{"formula": "Bi2FeAlO6", "sg": "P4/mmm", "case": "at 3 GPa", "xc": "PBE", "calculated band gap [eV]": 0.00}
{"formula": "Al6PAs2Sb3", "sg": "P3m1", "case": "+2.25% biaxial strain in the (0001) plane", "xc": "PBE0", "calculated smallest direct gap [eV]": 1.671}
{"formula": "TiSi3O8", "sg": "C2/m", "case": "on the lattice of GeSi3O8", "xc": "revTPSS", "calculated band gap [eV]": 1.85}
{"formula": "YSc4N5", "sg": "R-3m, #166", "case": "-3% isotropic strain within the (0001) plane", "xc": "PET-OMAD-S (machine-learned potential)", "volume [Å³ per atom]": 11.2}
{"formula": "GaAlP2", "sg": "P3m1", "xc": "PBE", "remark": "doubtful: the k-points may have missed a band edge, or a crossing of bands", "electron effective mass [electron masses]": 0.15}
{"formula": "fluorite PrO2", "sg": "Fm-3m, #225", "case": "at a pressure of 12 GPa", "xc": "r2SCAN", "calculated band gap [eV]": 0.00, "experiment": "PrO2 (fluorite, Fm-3m) at ambient pressure: band gap = 2.0 eV (powder, diffuse reflectance)"}
{"formula": "NbMoS2Se2", "sg": "P3m1", "case": "+1.6% biaxial strain in the (0001) plane, other dimensions held", "xc": "GFN1-xTB (tight binding)", "density of states within about 0.2 eV of the Fermi level [states/eV per atom]": 0.799, "energy relative to the unstrained cell [meV/atom]": 4.385, "mean in-plane stress, positive in tension [GPa]": 2.290}
{"formula": "CdZn3S4", "sg": "R3m", "xc": "PBE", "formation energy [eV per atom]": -0.74}
{"formula": "zinc-blende TiC", "sg": "F-43m", "xc": "RPBE", "volume [Å³ per atom]": 13.5, "experiment": "TiC (Fm-3m): volume = 10.13 Å³/atom (diffraction)"}
{"formula": "ZrNiC2", "sg": "Pnma, #62", "xc": "PBE", "volume [Å³ per atom]": 10.0}
{"formula": "HfZrO4", "sg": "R-3m", "case": "at 1.5 GPa", "xc": "r2SCAN", "hole mass (harmonic mean over directions) [m_e]": 0.709}
{"formula": "Ge3HfSn2O9", "sg": "P4mm", "xc": "rVV10", "remark": "doubtful", "hole mass (harmonic mean over directions) [m_e]": 1.719}
{"formula": "CoPt2Cu2", "sg": "R3m", "xc": "PET-OMat-S (machine-learned potential)", "lowest optical phonon at the zone centre (negative if imaginary) [cm⁻¹]": 43.63}
{"formula": "CoNiGe2", "sg": "Pmc21, #26", "xc": "PBE", "longest distance from Ni to its first shell of neighbours [Å]": 2.895}
{"formula": "CoNiO2", "sg": "R-3m, #166", "case": "under uniaxial strain of +0.75% in the [0001] direction", "xc": "PBEsol", "density of states within about 0.2 eV of the Fermi level [states/eV per atom]": 0.582, "mean Fermi velocity [10⁵ m/s]": 1.495, "spin polarisation near the Fermi level [%]": -98.90, "largest spin moment on one atom [μB]": 2.302, "energy relative to the unstrained cell [meV/atom]": 0.156, "uniaxial stress, positive in tension [GPa]": 1.177}
{"formula": "ordered Sc0.75In0.25N", "sg": "P4/mmm, #123", "xc": "PW91", "volume [Å³ per atom]": 12.0}